Computed values

Crystal  Space group  Method  V/N [Å3/atom]  experiment
tetragonal BaMn2P2  I4/mmm, #139  r²SCAN  21.3  volume = 21.29 Å³/atom (diffraction)
post-perovskite CaPtO3  -  HSEsol  11.0  volume = 11.40 Å³/atom (diffraction)
ilmenite-type cobalt titanate  -  optB88-vdW  10.3  volume = 10.31 Å³/atom (diffraction)
diamond (carbon)  -  GGA-PBE  5.7  volume = 5.67 Å³/atom (323 K, diffraction)
CeAl2  Fd-3m  r²SCAN  21.0  volume = 21.74 Å³/atom (diffraction)
tetragonal CZTS  I-4, #82  r2SCANh  19.8  volume = 20.02 Å³/atom (293 K, diffraction)
tetragonal Sm2Ti2O5S2  I4/mmm, #139  revPBE+D3  15.2  volume = 15.22 Å³/atom (diffraction)
FeB-type MnB  Pnma  PBE0  9.2  volume = 8.59 Å³/atom (300 K, diffraction)
C15 TaCo2  Fd-3m  PET-OMat (a learned potential that was trained on PBE), at its own relaxed structure and not DFT's  12.6  volume = 12.59 Å³/atom (diffraction)
Eu2W3O12  C2/c  r2SCAN+D3  13.8  volume = 13.89 Å³/atom (diffraction)
BaNiF4  Cmc21  r2SCAN+D4  14.3  volume = 14.59 Å³/atom (296 K, diffraction)
orthorhombic lanthanum nickel carbide  Amm2, #38  HSEsol  13.4  -
YB4  P4/mbm  MACE-MPA-0 (a learned potential that was trained on PBE), at its own relaxed structure and not DFT's  10.2  volume = 10.16 Å³/atom (diffraction)
orthorhombic CaAl2Si2O7(OH)2·H2O  Cmcm, #63  r2SCAN+rVV10  8.8  volume = 8.90 Å³/atom (diffraction)
trigonal SrMn2As2  P-3m1, #164  RPBE  23.6  -
hexagonal Gd5Si3  P63/mcm, #193  optB88-vdW  25.4  volume = 25.19 Å³/atom (diffraction)
orthorhombic BaLa2In2S7  Pbam, #55  r2SCAN+D3  24.4  -
hexagonal Sc5Si3  P63/mcm, #193  PET-OMATPES (a learned potential that was trained on r2SCAN), at its own relaxed structure and not DFT's  19.7  -
calcite-type cobalt carbonate  -  r2SCAN0  9.2  volume = 9.37 Å³/atom (diffraction)
rock-salt NaF  Fm-3m  rVV10  12.4  volume = 12.49 Å³/atom (341 K, diffraction)
monoclinic phosphorus pentaselenide  P21/c, #14  GGA-PBEsol  25.1  volume = 26.97 Å³/atom (295 K, diffraction)
gallium nitride  -  r2SCAN+rVV10  11.3  volume = 11.52 Å³/atom (diffraction)
CsYZnSe3  Cmcm  GGA-PBEsol  29.2  volume = 29.82 Å³/atom (153 K, diffraction)
terbium iron garnet (Tb3Fe5O12)  -  PBEsol, at 300 K with vibrations, on the crystal relaxed again in that  11.7  volume = 12.02 Å³/atom (diffraction)
vacancy-ordered double perovskite Rb2TeBr6  Fm-3m  revPBE+D3  35.4  -
Ba2B10O17  P-1  r²SCAN  10.8  volume = 10.64 Å³/atom (296 K, diffraction)
AuCl3  P21/c  PBE+D3  26.7  volume = 26.81 Å³/atom (diffraction)
cubic lithium  Im-3m, #229  HSE06+D3  18.3  volume = 21.05 Å³/atom (20 K, diffraction)
orthorhombic Ba2GdInSe5  Cmc21, #36  r2SCAN0  30.5  volume = 29.57 Å³/atom (153 K, diffraction)
NaCl-type uranium nitride  -  GGA-PBEsol  13.9  volume = 14.56 Å³/atom (diffraction)
hexagonal EuIn2As2  P63/mmc, #194  BLYP  30.6  volume = 27.42 Å³/atom (90 K, diffraction)
hexagonal Hg3AsS4Br  P63mc, #186  HSE06+D3  24.1  -